- Zn3Al2SnO8 in Cm: MACE-MPA-0 (machine-learned potential) (remark: without LO-TO splitting) highest-frequency Γ mode without LO–TO splitting 647 cm^-1
- CoMnP in P-62m: MACE-MPA-0 (machine-learned potential) (remark: without LO-TO splitting) highest-frequency Γ mode without LO–TO splitting 391 cm^-1
- rutile SnO2, (001) plane strained biaxially by +2%, remaining dimensions unchanged: DFT-PBE (remark: without LO-TO splitting) highest-frequency Γ mode without LO–TO splitting 661 cm^-1 [experiment: unstrained SnO2 (P42/mnm): highest zone-centre phonon = 781 cm⁻¹ (Raman)]
- α-TeO2: DFT-PBEsol (remark: without LO-TO splitting) highest-frequency Γ mode without LO–TO splitting 725 cm^-1 [experiment: highest zone-centre phonon = 786 cm⁻¹ (single crystal, 85 K, Raman scattering)]
- MnFePtAl in F-43m: MACE-MPA-0 (machine-learned potential) (remark: without LO-TO splitting) highest-frequency Γ mode without LO–TO splitting 303 cm^-1
- beta1-Ni3Si, biaxially strained by +3.6% in the (111) plane: GFN1-xTB (tight binding) (remark: without LO-TO splitting) highest-frequency Γ mode without LO–TO splitting 157 cm^-1
- Rb3BrI2 in P-3m1: DFT-PBE (remark: without LO-TO splitting) highest-frequency Γ mode without LO–TO splitting 93 cm^-1
- Cd3ZnS3Se in R3m, biaxially strained by +0.8% in the (10-10) plane: DFT-PBEsol (remark: without LO-TO splitting) highest-frequency Γ mode without LO–TO splitting 284 cm^-1